Simulation summary

SCAN predicts that ZrMn6Al3As3 (P-6m2) (+3% biaxial strain in the (0001) plane) has a DOS near E_F (about ±0.4 eV) of 0.412 states/eV per atom, a DOS spin polarization near E_F of -20.12 % and a maximum atom-resolved spin moment of 2.504 μB.
DFT (PBEsol) gives GeSi2O6 (C2) (ε_[001] = +1.2%, uniaxial) (remark: doubtful) a shortest bond length from Ge to its first coordination sphere of 1.740 Å and a maximum first-shell Ge–neighbour separation r_max of 1.744 Å.
PET-OMAD-S+D3(BJ) (machine-learned potential) predicts that TiSn3S5Se3 (P3m1) (+1.2% uniaxial strain along [1-100]) has a total energy per atom referenced to zero strain of 1.054 meV atom⁻¹ and a stress along the uniaxial loading direction (positive for tension) of 1.293 GPa.
AM05+U predicts that CuAlTi2O6 (R3) (remark: doubtful) has an electron effective mass of 3.70 m_0.
DFT (PBE) gives ordered Hf0.5Zr0.5C (R-3m) (+1% (0001) biaxial strain) a mean atomic volume of 12.8 Å³ per atom.
PW91 predicts that CuAu-ordered GaSb0.5As0.5 (+0.75% (100) biaxial strain) has a calculated band gap of 0.00 eV. In experiments on unstrained GaSb0.5As0.5 (alloy, F-43m), the band gap is 0.81 eV.
DFT (PBE) predicts that ferroelectric orthorhombic zirconium oxide (uniaxially strained by +1.6% along [001], zero transverse strain) has a lowest optical-branch frequency at the BZ center (negative for an imaginary mode) of 113.9 cm⁻¹, an average high-frequency dielectric constant of 5.456 and a n_avg (long-wavelength limit, mean over directions) of 2.336. In experiments on unstrained ZrO2 (phase not stated), the electronic permittivity is 4.8 (refractive index squared) and the refractive index is 2.19 (average index).
GFN1-xTB (tight binding) gives ordered W0.5Mo0.5S0.5Se1.5 (P3m1) (ε_[11-20] = +2%, uniaxial) a mean atomic volume of 19.0 Å³ per atom.
HSE06 hybrid DFT gives SnMgSe2 (P4mm) (at 4 GPa) a calculated band gap of 0.00 eV.
PBE+D3 gives zinc telluride (P63mc) an electron effective mass of 0.09 m_0. When ZnTe (cubic (Td), F-43m) is measured, the electron mass is 0.12 m_e (single crystal).
r2SCAN meta-GGA predicts that TiW (Pm-3m) (ε_[111] = +2.4%, uniaxial) has a calculated band gap of 0.00 eV.
PET-OMAD-S (machine-learned potential) predicts that ordered WGe0.5Si1.5 (Cm) has a mean atomic volume of 13.8 Å³ per atom.
r2SCAN meta-GGA predicts that anatase (titania) (-0.8% (100) biaxial strain) has a mean atomic volume of 11.3 Å³ per atom. As measured, unstrained TiO2 (I41/amd) has a volume of 11.36 Å³/atom (diffraction).
DFT (PBE) predicts that AgZn (Pm-3m) (in the unit cell of AgCd) has a ⟨d_NN⟩ of 2.936 Å and an average distance from the Zn site to its 8 nearest neighbors of 2.936 Å.
MACE-MPA-0+D3(BJ) (machine-learned potential) predicts that ordered Hf0.25Zr0.75O2 (P1) (ε_[001] = -3%, uniaxial) has a total energy per atom referenced to zero strain of 5.381 meV atom⁻¹ and a stress along the uniaxial loading direction (positive for tension) of -4.736 GPa.
r2SCANh gives HfTiO4 (P21/c) (+2% uniaxial strain along [100], other dimensions held) a calculated smallest valence-to-conduction band gap at the same k-point of 3.426 eV.